DFT results

According to GGA-PBEsol, Sr2Nb2O7 in Fd-3m, no. 227 has a calculated lowest direct bandgap of 1.08 eV. Measurements on Sr2Nb2O7 (layered perovskite, Cmc21) find a band gap of 4.0 eV.
According to r²SCAN, ferroelectric KH2PO4 has a calculated lowest direct bandgap of 6.27 eV. Experimentally, KH2PO4 (tetragonal paraelectric, I-42d) has a band gap of 7.6 eV.
At the HSE06+D3 level, BeSe in P63mc, no. 186 shows a calculated lowest direct bandgap of 5.13 eV, a calculated band gap including spin-orbit coupling of 3.79 eV, a theoretical density of 4.46 g/cm^3 and an energy relative to the most stable decomposition products of 8 meV atom⁻¹. In the lab, BeSe (F-43m) shows a band gap of 4.0 eV. In the lab, BeSe (zincblende, F-43m) shows a smallest direct gap of 5.5 eV (direct gap at zone centre) and a density of 4.32 g/cm³ (calculated (X-ray) density).
At the HSE level, K3VO4 in P213, no. 198 shows a calculated lowest direct bandgap of 5.74 eV.
According to HSEsol, In16SnSe8S15 in Cm, no. 8 has a calculated lowest direct bandgap of 1.78 eV, a calculated band gap including spin-orbit coupling of 1.68 eV, a theoretical density of 4.26 g/cm^3 and an energy relative to the most stable decomposition products of 96 meV atom⁻¹.
According to r²SCAN, Bi2O2(SO3) in P1, no. 1 (spin-unpolarized) has a calculated lowest direct bandgap of 3.04 eV.
According to HSE, Ce2ZrO6 in P-3m1 has a calculated lowest direct bandgap of 3.42 eV.
At the HSE level, trirutile-type NiTa2O6 shows a calculated lowest direct bandgap of 4.51 eV.
At the HSE level, RbY3(CN2)5 in Pnna, no. 52 shows a calculated lowest direct bandgap of 4.93 eV.
At the r²SCAN level, La2OTe2 in Ibam, no. 72 shows a calculated lowest direct bandgap of 1.01 eV.
According to HSE, AgAlSnSe4 in I-4, no. 82 has a calculated lowest direct bandgap of 2.16 eV and an energy relative to the most stable decomposition products of -2 meV atom⁻¹.
At the HSE level, NaSn2I4Br in Cmcm shows a calculated lowest direct bandgap of 1.76 eV.
According to HSE, ordered Sn0.1Si0.9 in Cc, no. 9 has a calculated lowest direct bandgap of 1.23 eV and a calculated band gap including spin-orbit coupling of 1.00 eV.
According to r²SCAN, MgB10N10 in P3m1, no. 156 has a calculated lowest direct bandgap of 3.40 eV.
According to HSE, ordered Hg0.75Cd0.25Se in Pmn21, no. 31 has a calculated lowest direct bandgap of 0.29 eV.
At the r²SCAN level, NaO2 in Pnnm, no. 58 shows a calculated lowest direct bandgap of 0.81 eV.
At the HSE level, LaPrF6 in P321 (remark: 4f levels left out) shows a calculated lowest direct bandgap of 9.93 eV.
According to HSE, BiRh3O6 in C2/m, no. 12 has a calculated lowest direct bandgap of 2.51 eV.
At the HSE level, Na2ThBr4Cl2 in P42/mnm, no. 136 shows a calculated lowest direct bandgap of 5.26 eV.
At the r2SCAN+rVV10 level, Cd3GeTe4 in I-42m, no. 121 shows a calculated lowest direct bandgap of 1.65 eV.
At the HSE level, SrNb2Se4 in Pmmn shows a calculated lowest direct bandgap of 1.21 eV and a calculated band gap including spin-orbit coupling of 1.06 eV.
According to HSE, CsTaTeO6 in Imma, no. 74 has a calculated lowest direct bandgap of 4.51 eV.
According to r2SCAN+U+rVV10, Ag15Co15In2Sb2O38 in P3, no. 143 has a calculated lowest direct bandgap of 0.59 eV.
At the r²SCAN level, SnWO4 in Pnma, no. 62 shows a calculated lowest direct bandgap of 3.33 eV. Experiment gives SnWO4 (β, cubic, P213) a band gap of 2.6 eV.